DFT results

PBE+D3(BJ) gives TiMoS4 (P-6m2) a volume of 18 Å³ per atom. LDA (VWN) predicts that Heusler TiCo2Sn (Fm-3m) has a DOS near EF (about ±0.4 eV) of 0.677 states/eV per atom, a spin polarization near EF of -0.01 % and a maximum spin magnetic moment on a single atom of 0.917 μ_B. In the lab, it shows an ordered moment of 1.03 μB (for Co, Moment per Co). PET-OMat-S (machine-learned potential) gives MoWN2 (P3m1) ((2,2) superlattice) an isotropic shear modulus μ (Hill approximation) of 206.1 GPa, an aggregate Young's modulus Y (VRH) of 521.1 GPa and a largest normal-mode wavenumber at the simulation cell's Brillouin-zone center of 621.1 1/cm. GW (G₀W₀@PBE) gives Cu2ScGaO4 (P-3m1) ((1,1) superlattice) a calculated bandgap of 2.2 eV. PBE+D3(BJ) predicts that an isolated sheet of Cd2AsBr (bilayer, 180° twist, Cd on top of Cd) has a lattice parameter a of 4.455 Å, an average nearest-neighbor distance of 2.644 Å, a thickness between the outermost atoms of 11.37 Å and a spacing d between monolayer centers in the bilayer of 7.506 Å. PET-OMat-S (machine-learned potential) predicts that Th2Sn3Bi3 (R-3m) (1 + 1 superlattice) has a volume of 29 Å³ per atom. MACE-MPA-0 (machine-learned potential) predicts that HfTiO4 (Cmmm) ((1,1) superlattice) has a volume of 12 Å³ per atom. PBE gives Pd2Fe2CoPtNi2 (Pmmm) ((1,1) superlattice) a volume of 13 Å³ per atom. PBE+D3 gives an isolated sheet of Bi2S3 (bilayer, parallel stacking, S over Bi) a calculated minimum direct band gap of 0.836 eV. rev-vdW-DF2 gives PbZnO2 (P4mm) a formation energy from the elements of -1.2 eV atom⁻¹. PBE predicts that La4SbBi3 (Pm-3m) has a formation energy from the elements of -1.1 eV atom⁻¹. PBE gives FeRuCo2Ni2 (Pc) ((2,2) superlattice) an average distance from Fe to its 12 nearest neighbors of 2.542 Å and an average distance from Ru to its 12 nearest neighbors of 2.553 Å.